First-principles data

1. Ga4P2AsSb (P3m1): r2SCAN meta-GGA (remark: without LO-TO splitting) highest phonon wavenumber at q = 0 (without LO–TO splitting) 367 cm-1
2. TaCr2Mn (F-43m), +1.2% biaxial strain in the (111) plane: PET-OMat-S (machine-learned potential) (remark: without LO-TO splitting) highest phonon wavenumber at q = 0 (without LO–TO splitting) 277 cm-1
3. Co4Ni4AsP3 (I4mm), at 5 GPa: GGA-PBEsol (remark: without LO-TO splitting) highest phonon wavenumber at q = 0 (without LO–TO splitting) 490 cm-1
4. Ca2PdNiZn (Imm2), +3% (001) biaxial strain, out-of-plane dimension fixed: PET-OMat-S (machine-learned potential) (remark: without LO-TO splitting) highest phonon wavenumber at q = 0 (without LO–TO splitting) 185 cm-1
5. Ag2PbSiS2Se2 (C2): r2SCAN meta-GGA (remark: without LO-TO splitting) highest phonon wavenumber at q = 0 (without LO–TO splitting) 497 cm-1
6. Pt6AgSb (Fm-3m): GGA-PBEsol (remark: without LO-TO splitting) highest phonon wavenumber at q = 0 (without LO–TO splitting) 199 cm-1
7. LiTiPtTl (F-43m): GGA-PBEsol (remark: without LO-TO splitting) highest phonon wavenumber at q = 0 (without LO–TO splitting) 371 cm-1
8. LiMgLaPd2 (I-4m2), uniaxial [100] strain of +0.8%: HSE06 hybrid DFT (remark: without LO-TO splitting) highest phonon wavenumber at q = 0 (without LO–TO splitting) 369 cm-1
9. KGaGe (P63/mmc): DFT-LDA (remark: without LO-TO splitting) highest phonon wavenumber at q = 0 (without LO–TO splitting) 285 cm-1
10. RbTlSn2Cl6 (R3): HSE06 hybrid DFT (remark: without LO-TO splitting) highest phonon wavenumber at q = 0 (without LO–TO splitting) 268 cm-1
11. Hg2Cd2Se3Te (Pm), +1.5% (100) biaxial strain, out-of-plane dimension fixed: Stillinger-Weber (force field) (remark: without LO-TO splitting) highest phonon wavenumber at q = 0 (without LO–TO splitting) 233 cm-1
12. Ag2CuSiS4 (I-4): SevenNet-l3i5 (machine-learned potential) (remark: without LO-TO splitting) highest phonon wavenumber at q = 0 (without LO–TO splitting) 450 cm-1
13. C5H3ClN2O2 (P1), at a pressure of 2 GPa: rVV10 (remark: without LO-TO splitting) highest phonon wavenumber at q = 0 (without LO–TO splitting) 3155 cm-1
14. Ta3MoAs4 (C2): PET-OMAD-S (machine-learned potential) (remark: without LO-TO splitting) highest phonon wavenumber at q = 0 (without LO–TO splitting) 282 cm-1
15. SrC2 (strontium dicarbide) (C2/m): r2SCAN meta-GGA (remark: without LO-TO splitting) highest phonon wavenumber at q = 0 (without LO–TO splitting) 1920 cm-1 [lab value: SrC2 (I4/mmm): highest zone-centre phonon 1847 cm⁻¹ (powder, Raman)]
16. Li2MgGeTe4 (I-4): GGA-PBEsol (remark: without LO-TO splitting) highest phonon wavenumber at q = 0 (without LO–TO splitting) 341 cm-1